| Formula | Symmetry | Case | Functional | Remark | Result | measured |
|---|---|---|---|---|---|---|
| γ-Si3N4 | Fd-3m | - | r2SCAN | - | energy relative to the P63/m structure 167.0 meV/atom | - |
| GaVC2 | R3m | - | r2SCAN | doubtful: it includes the strain energy of another functional's geometry | formation energy 0.26 eV/atom | - |
| Ti3WIrCu5 | Amm2 | 4 GPa | LDA | - | density of states within about 0.2 eV of the Fermi level 0.654 states/eV per atom | - |
| LuNbSi2 | Pmc2_1 | - | PET-OMAD-S (machine-learned potential) | without LO-TO splitting | highest zone-center phonon frequency 417 cm-1 | - |
| ordered Mg1.5Cd1.5P2 | P-42m | - | PET-OMat-S (machine-learned potential) | - | formation energy -0.18 eV/atom | - |
| ZrMoCSi | R3m | - | LDA | - | theoretical band gap 0.00 eV | - |
| Sn4SSe2Te | Pmm2 | ε_biax = +1% in the (001) plane | HSEsol | doubtful: the step to a band edge, which was taken from another method's bands, may not hold here | theoretical band gap 0.00 eV | - |
| TiTaNbRu3 | Pmm2 | ε_biax = -0.75% in the (001) plane | PBEsol | - | longest distance from Ta to its first shell of neighbours 3.296 Å; strain normal to the (001) plane 0.999 % | - |
| Cu | Fm-3m | - | CHGNet 0.3.0 (machine-learned potential) | - | volume 11.8 Å³/atom | volume = 11.81 Å³/atom (diffraction) |
| HfSSe | P3m1 | - | GW (G0W0@LDA) | - | theoretical band gap 1.13 eV | - |
| β-FePO4 | - | - | PBEsol | not the ground state | volume 16.1 Å³/atom | FePO4 (P3121): volume = 13.73 Å³/atom (diffraction) |
| Hf2WVO8 | Cmmm | - | optB88-vdW | - | density of states within about 0.4 eV of the Fermi level 0.479 states/eV per atom; spin polarisation near the Fermi level 51.53 %; largest spin moment on one atom 2.232 μB | - |
| CoTiO2Br2 | - | sheet, +2% uniaxial strain in its plane, at right angles to a shortest lattice vector, other dimensions held | LDA | - | net magnetic moment 0.49 μB/atom | - |
| wolframite-type ScTaO4 | - | - | PBEsol | - | formation energy -3.29 eV/atom | - |
| BaSr3Al2Nb2O12 | I4mm | - | r2SCAN | - | formation energy -3.22 eV/atom | - |
| LuNbO4 | P2_1 | - | PBE | - | mean distance from the Lu site to its 7 nearest neighbours 2.280 Å | - |